Computed values

CaIn2Si2 (space group P-3m1)
functional: SCAN
volume: 24.2 Å³/atom

CsKPbF6 (space group P3m1)
functional: GLLB-SC
calculated band gap: 6.56 eV

orthorhombic SrPbO3 (space group Pnma)
functional: r²SCAN
energy of formation: -1.94 eV/atom
observed: formation enthalpy -949.4 kJ/mol (powder, 298.15 K, isoperibol solution calorimetry in 6M HCl)

HfZrTiN3 (space group P3m1)
functional: HSEsol
calculated band gap: 0.00 eV

Fr2Na3Br4Cl (space group C2/m)
functional: PBEsol
transverse speed of sound in a polycrystal: 1.340 km/s
elastic Debye temperature: 137.6 K

AuInSe2 (space group C2)
functional: PBEsol
remark: doubtful
mean electron mass: 0.25 m_e

Cs2CaThSe4 (space group P2/m)
functional: TASK
mean electron mass: 0.98 m_e

MgScTiCSn (space group Pmmm), under uniaxial strain of +0.75% in the [010] direction
functional: r²SCAN
volume: 16.9 Å³/atom

Al3AsSb2 (space group I-4m2), -1.2% biaxial strain in the (001) plane
functional: r²SCAN
energy relative to the unstrained cell: 2.428 meV/atom
mean in-plane stress, positive in tension: -1.208 GPa

Ba3Al2MoO9 (space group P-3m1), at 6 gigapascals
functional: r²SCAN
remark: without LO-TO splitting
top optical phonon: 774 cm-1

Ca5Cd (space group P4/mmm)
functional: LDA
calculated band gap: 0.00 eV

chalcopyrite ZnSnAs2 (space group I-42d)
functional: r²SCAN
volume: 25.3 Å³/atom
observed: volume 25.04 Å³/atom (diffraction)

LaMg6Al2 (space group P4/mmm)
functional: PET-MAD-S 1.6 (machine-learned potential)
remark: without LO-TO splitting
top optical phonon: 368 cm-1

Ag3PS4 (space group P-43m), +1.5% biaxial strain in the (111) plane, other dimensions held
functional: SOGGA11
lowest optical phonon at the zone centre (negative if imaginary): 18.79 cm⁻¹

Ta2Sn2S7Se (space group P3m1), under uniaxial strain of +0.75% in the [11-20] direction
functional: r2SCAN+D3(BJ)
remark: without LO-TO splitting
top optical phonon: 385 cm-1

MgMoO4 (space group Cmcm)
functional: r²SCAN
energy of formation: -2.53 eV/atom
observed: MgMoO4 (C2/m): formation enthalpy -341.2 kcal/mol, or -2.466 eV/atom (298 K, EMF)

Nb6ReAl (space group Pm-3)
functional: HSE06
remark: doubtful: it includes the strain energy of another functional's geometry
energy of formation: -0.27 eV/atom

TaZrWMo (space group F-43m)
functional: HSE06
density of states within about 0.2 eV of the Fermi level: 0.962 states/eV per atom
mean Fermi velocity: 6.415 10⁵ m/s

La2Ag2O5 (space group C2/m), -4.5% biaxial strain parallel to (100)
functional: PBEsol
lowest optical phonon at the zone centre (negative if imaginary): 62.81 cm⁻¹

Ag2CdSnS4 (space group I-42m)
functional: SevenNet-0+D3(BJ) (machine-learned potential)
energy of formation: -0.40 eV/atom
observed: Ag2CdSnS4 (phase not stated): formation enthalpy -383.3 kJ/mol, or -0.4966 eV/atom (298 K)

TaAu (space group P4/nmm)
functional: optB88-vdW
lowest optical phonon at the zone centre (negative if imaginary): 41.28 cm⁻¹

B19 TiPt (space group Pmma), strained +3.38% in shear between [100] and [010]
functional: BEEF-vdW
lowest optical phonon at the zone centre (negative if imaginary): 64.67 cm⁻¹

Mn2InP2 (space group Cmmm)
functional: PET-OMat-S (machine-learned potential)
remark: not the ground state; without LO-TO splitting
top optical phonon: 315 cm-1

ZnSe (space group R3m)
functional: r²SCAN
remark: without LO-TO splitting
top optical phonon: 243 cm-1
observed: ZnSe (zinc blende, F-43m): highest zone-centre phonon 205 cm⁻¹ (powder, 300 K, Raman scattering)